First-principles data

Within LDA, CeNiC2 (space group Amm2, No. 38) is found to have a volume of 12.3 Å³/atom.
Experiment gives FeSO4·H2O (C2/c) a formation enthalpy of -1.4322 eV/atom (298 K). Within optB88-vdW, szomolnokite (FeSO4·H2O) is found to have an energy of formation of -1.25 eV/atom.
As measured, CaAl4O7 (C2/c) has a volume of 12.32 Å³/atom (diffraction). Within PBE, grossite (CaAl4O7) is found to have a volume of 12.8 Å³/atom.
Experiment gives Ni2TiGa (Fm-3m) a volume of 12.71 Å³/atom (diffraction). Heusler Ni2TiGa (space group Fm-3m, No. 225) was studied in revTPSS, where its volume equals 12.3 Å³/atom.
Experiment gives Mg2Ge (Fm-3m) a formation enthalpy of -115.2 kJ/mol (cubic, 298 K). Within r2SCAN+rVV10, antifluorite Mg2Ge (space group Fm-3m, No. 225) is found to have an energy of formation of -0.35 eV/atom.
In the lab, Dy (P63/mmc) shows a C33 of 78.71 GPa (α, hcp, single crystal, 298 K, adiabatic), a C44 of 24.3 GPa (hcp, single crystal, 298 K) and a C66 of 26.4 GPa (hexagonal, single crystal, 4.2 K). hcp Dy (space group P63/mmc) was studied in r2SCAN, where its elastic constant C33 equals 86.4 GPa, its elastic constant C44 equals 27.7 GPa and its elastic constant C66 equals 27.9 GPa.
Within HSE06+D3, diamond-cubic Ge (space group Fd-3m, No. 227) is found to have a computed band gap of 0.87 eV.
When RuP4 (P-1) is measured, a = 4.713 Å (diffraction, on the paper's own axes). Within rVV10, beta-RuP4 (space group P-1) is found to have a lattice constant a of 4.796 Å, a lattice constant b of 7.268 Å, a lattice constant c of 7.655 Å, a cell angle α of 111.08 degrees, a cell angle β of 90.37 degrees and a cell angle γ of 100.52 degrees.